compound & space group & case & theory & remark & result & lab value \\
\hline
Pd3ScZn2 & #123 & - & WC & - & atomic volume 15.0 A^3/atom & - \\
InTi & #123 & - & HSE06 & - & D(E) averaged from about 0.2 eV below to about 0.2 eV above EF 0.508 states/eV per atom; average band velocity magnitude at EF 5.429 10⁵ m/s & - \\
Ba4BrClP2 & #10 & - & r2SCAN+D3(BJ)-ATM & doubtful & me* 0.47 m_e & - \\
AlPt & #59 & - & PBEsol & - & calculated electronic band gap 0.00 eV & AlPt (cubic chiral B20 (FeSi type), P213): band gap = 0 eV (metallic, no gap) \\
CdMg5S4Te2 & #156 & - & TASK & - & me* 0.37 m_e & - \\
Ir2RuSi2 & #164 & - & HSE06 & - & atomic volume 13.8 A^3/atom & - \\
AsGa3P2 & #156 & -2.25% biaxial strain in the (0001) plane, other dimensions held & WC & - & E(ε) − E(0) 14.57 meV/atom; mean in-plane stress σ∥ (positive = tensile) -5.083 GPa & - \\
Ba2O6SeZn & #225 & +2.4% biaxial strain in the (001) plane & PBEsol & - & atomic volume 12.7 A^3/atom & - \\
Mg2S3SeZn2 & #5 & - & PBEsol & - & highest zone-center phonon frequency of the computed cell 345.6 cm⁻¹; ΔH_mix relative to MgZnSe2 (I-42d) and MgZnS2 (I-42d) 4.117 meV/atom & - \\
NiO2Sb & #20 & - & LDA & doubtful: it includes the strain energy of another functional's geometry & ΔEf -1.06 eV per atom & - \\
HgMg2S4Zn & #156 & - & r2SCAN+D3(BJ) & - & static dielectric constant 9.2 & - \\
Cu2ZnZr & #225 & - & LDA & - & atomic volume 13.8 A^3/atom & volume = 14.75 Å³/atom (diffraction) \\
Mg2Zn2OTe3 & Cm & - & PBEsol & - & atomic volume 24.1 A^3/atom & - \\
Mg2Cd2HgSe5 & Imm2 & - & r2SCAN & - & ΔEf -0.94 eV per atom & - \\
Pd3Zr & #221 & - & HSE06 & without LO-TO splitting & maximum zone-center phonon frequency (no LO-TO splitting) 198 cm⁻¹ & - \\
AlZn3 & #221 & on the lattice of AlPd3 & vdW-DF-cx & without LO-TO splitting & maximum zone-center phonon frequency (no LO-TO splitting) 258 cm⁻¹ & - \\